Calculations on a neutral P vacancy (site 2 of 2) in Al5P3As2 (C2) (30-atom cell) with DD-r²SCANH (remark: doubtful) yield a computed largest spacing between adjacent energy levels near the Fermi level of 1.071 eV.
With SCAN, we obtain for tetragonal KAgF4 (#140) (remark: doubtful) a computed largest spacing between adjacent energy levels near the Fermi level of 4.019 eV.
With DD-RSH-CAM+SOC, we obtain for rhombohedral perovskite LaAlO3 a computed largest spacing between adjacent energy levels near the Fermi level of 6.492 eV and a computed highest occupied to lowest unoccupied eigenvalue gap of 6.492 eV. Experiment gives it a band gap of 5.6 eV (single crystal, optical measurement).
With HSE, we obtain for a neutral vacant sulfur site (Va_S) (site 1 of 2) in orthorhombic K2PdS2 (#36) (30-atom simulation cell) a computed largest spacing between adjacent energy levels near the Fermi level of 1.174 eV and a computed highest occupied to lowest unoccupied eigenvalue gap of 1.174 eV.
Calculations on a neutral vacant cobalt site (Va_Co) in rhombohedral CdCoC2O6 (#148) (40-atom simulation cell) with HSE (remark: doubtful) yield a computed largest spacing between adjacent energy levels near the Fermi level of 1.700 eV.
With GGA-PBEsol, we obtain for sulfur-site arsenic (As_S) (site 2 of 2) in rhombohedral ScIn3S6 (#146) (1 out of 18) (remark: doubtful) a computed largest spacing between adjacent energy levels near the Fermi level of 0.680 eV.
With MN12-SX, we obtain for rhombohedral InGaZnO4 (#160) a computed largest spacing between adjacent energy levels near the Fermi level of 2.480 eV and a computed highest occupied to lowest unoccupied eigenvalue gap of 2.480 eV. Experiment gives InGaZnO4 (R-3m) a band gap of 3.27 eV (powder, optical gap).
With HSE, we obtain for alpha-V2O5 (Pmmn) a computed largest spacing between adjacent energy levels near the Fermi level of 3.233 eV and a computed highest occupied to lowest unoccupied eigenvalue gap of 3.233 eV. In experiments on V2O5 (Pmmn), the band gap is 2.1 eV.
Calculations on orthorhombic BaTiO3 (#38) with rev-vdW-DF2 yield a computed largest spacing between adjacent energy levels near the Fermi level of 2.180 eV and a computed highest occupied to lowest unoccupied eigenvalue gap of 2.180 eV. In the lab, BaTiO3 (perovskite, P4mm) shows a band gap of 3.3 eV (approximate).
Calculations on gallium-site aluminum (Al_Ga) in delafossite CuGaO2 (#166) (x_Al = 25%) with r²SCAN yield a computed largest spacing between adjacent energy levels near the Fermi level of 1.537 eV and a computed highest occupied to lowest unoccupied eigenvalue gap of 1.537 eV. Measurements on undoped CuGaO2 (R-3m) find a band gap of 2.55 eV (powder, optical absorption).
With HSE, we obtain for a neutral vacant chlorine site (Va_Cl) (4-fold site) in monoclinic SrClBr (#6) (24-atom simulation cell) a computed largest spacing between adjacent energy levels near the Fermi level of 4.085 eV, a computed highest occupied to lowest unoccupied eigenvalue gap of 0.816 eV, a M_tot per cell of 1 μB and a largest atomic spin magnetic moment of 0.025 μB.
With DD-r²SCANH, we obtain for tetragonal ordered Mg0.5Zn0.5S (#115) a computed largest spacing between adjacent energy levels near the Fermi level of 4.649 eV and a computed highest occupied to lowest unoccupied eigenvalue gap of 4.649 eV.
With r²SCAN+D3(BJ)-ATM, we obtain for a neutral vacant sodium site (Va_Na) in cubic NaCaIrH6 (#216) (72-atom simulation cell) a computed largest spacing between adjacent energy levels near the Fermi level of 3.549 eV and a computed highest occupied to lowest unoccupied eigenvalue gap of 0.000 eV.
Calculations on a neutral tin antisite on the titanium site (Sn_Ti) in orthorhombic Ba3Ti2SnO9 (#35) (30-atom simulation cell) with SOGGA yield a computed largest spacing between adjacent energy levels near the Fermi level of 2.801 eV and a computed highest occupied to lowest unoccupied eigenvalue gap of 2.801 eV.
Calculations on a neutral vacant zinc site (Va_Zn) in orthorhombic ZnBiInS4 (#74) (28-atom simulation cell) with GGA-PBEsol (remark: doubtful: the moment doesn't fit the electron count, so bands are partly filled on this k-mesh) yield a computed largest spacing between adjacent energy levels near the Fermi level of 0.525 eV and a computed highest occupied to lowest unoccupied eigenvalue gap of 0.000 eV.
Calculations on a neutral S vacancy (site 3 of 3) in Hf2S3Se (P3m1) (24-atom cell) with DFT-LDA (remark: doubtful: the moment doesn't fit the electron count, so bands are partly filled on this k-mesh) yield a computed largest spacing between adjacent energy levels near the Fermi level of 0.216 eV and a computed highest occupied to lowest unoccupied eigenvalue gap of 0.000 eV.
With HSE, we obtain for a neutral O vacancy (site 1 of 2) in Cs3NbO8 (I-42m) (24-atom cell) a computed largest spacing between adjacent energy levels near the Fermi level of 4.543 eV and a computed highest occupied to lowest unoccupied eigenvalue gap of 4.543 eV.
With HSE, we obtain for a neutral oxygen interstitial (O_i) in monoclinic Ag2AuGaF6 (#12) (30-atom simulation cell) a computed largest spacing between adjacent energy levels near the Fermi level of 1.769 eV, a computed highest occupied to lowest unoccupied eigenvalue gap of 1.769 eV, a M_tot per cell of 2 μB and a largest atomic spin magnetic moment of 0.755 μB.
Calculations on wurtzite GaAs with HSE12 yield a computed largest spacing between adjacent energy levels near the Fermi level of 1.775 eV and a computed highest occupied to lowest unoccupied eigenvalue gap of 1.775 eV. Experiment gives GaAs (zincblende, F-43m) a band gap of 1.42 eV (297 K, earlier measurement quoted from literature).
With revPBE0, we obtain for rhombohedral LaY3O6 (#146) a computed largest spacing between adjacent energy levels near the Fermi level of 6.581 eV and a computed highest occupied to lowest unoccupied eigenvalue gap of 6.581 eV.
With HSE, we obtain for silicon-site nickel (Ni_Si) in ilmenite-type ZnSiO3 (1 out of 14) (remark: doubtful) a computed largest spacing between adjacent energy levels near the Fermi level of 3.594 eV.
Calculations on thallium-site mercury (Hg_Tl) in cubic Tl3TaS4 (#217) (1 out of 12) with HSE yield a computed largest spacing between adjacent energy levels near the Fermi level of 1.358 eV, a computed highest occupied to lowest unoccupied eigenvalue gap of 0.802 eV, a M_tot per cell of 1 μB and a largest atomic spin magnetic moment of 0.348 μB. Experiment gives undoped Tl3TaS4 (I-43m) an optical gap of 2.6 eV (optical transmittance edge).
Calculations on tetragonal ordered GaP0.75As0.25 (#121) with r²SCAN+D3(BJ) yield a computed largest spacing between adjacent energy levels near the Fermi level of 1.732 eV and a computed highest occupied to lowest unoccupied eigenvalue gap of 1.732 eV. Measurements on GaP0.75As0.25 (alloy, F-43m) find a band gap of 2.12 eV (300 K, indirect, single-crystal epitaxial film, optical measurement).
With HSE06+SOC, we obtain for a neutral lithium interstitial (Li_i) in trigonal TlMnSbI6 (#149) (27-atom simulation cell) (remark: doubtful: the moment doesn't fit the electron count, so bands are partly filled on this k-mesh) a computed largest spacing between adjacent energy levels near the Fermi level of 2.000 eV, a M_tot per cell of 15.74 μB, a largest atomic spin magnetic moment of 4.542 μB and a largest magnitude of the atomic orbital moment μL of 0.014 μB.